crystal; symmetry; system; method; remark; result; experiment
LaPt2Zn2; Fmmm; -; r²SCAN; -; "a-axis lattice constant 5.717 Å; lattice parameter b 5.744 Å; cell parameter along the c axis 11.83 Å; mass density 11.28 g/cm3; average nearest-neighbour interatomic distance 2.697 Å; mean separation ⟨d⟩ between zinc and its 8 closest neighbors 2.722 Å"; -
AuIn; I4_1/amd, #141; -; MS2; -; calculated E_gap 0.0 eV; AuIn (phase not stated): band gap 0 eV (a metal, no gap)
ordered YP0.25Sb0.75; Cmmm, #65; lattice fixed to that of Sc4PSb3; GGA-PBEsol; -; calculated E_gap 0.0 eV; -
Fe3Ge; Pm-3m; -3% uniaxial strain along [111]; HSE; -; cell volume per atom 13 Å³ per atom; unstrained Fe3Ge (P63/mmc): volume 12.21 Å³/atom (diffraction)
BaCaZn2Pb2; P-3m1, #164; -; HSEsol; without LO-TO splitting; ω_max(Γ) 188 cm-1; -
Zr2SnS2Se4; P3m1; on the lattice of Zr2TiS2Se4; rVV10; without LO-TO splitting; ω_max(Γ) 319 cm-1; -
Ca2ZrSnN4; P2/m, #10; -; GGA-PBEsol; -; cell volume per atom 13 Å³ per atom; -
sulphuric acid; C2/c, #15; at p = 6 GPa; HSE06+D3(BJ); without LO-TO splitting; ω_max(Γ) 3032 cm-1; -
Al4N3P; Pm, #6; -; PET-OMAD-S (machine-learned potential); -; ΘD (elastic) 706.9 K; -
Pb2MgSSe2; Imm2, #44; -; r2SCAN+SOC; -; reciprocal of the direction-averaged inverse hole effective mass 0.213 mₑ; -
cubic CdO2; Pa-3; -3.6% biaxial strain in the (110) plane; mBEEF; -; "E(ε) − E(0) 17.81 meV/atom; mean in-plane stress σ∥ (positive = tensile) -5.856 GPa"; -
GaCl2Br; C2/m, #12; -; r2SCAN+D3(BJ); -; lowest optical-branch frequency at the BZ center (negative for an imaginary mode) 36.96 cm-1; -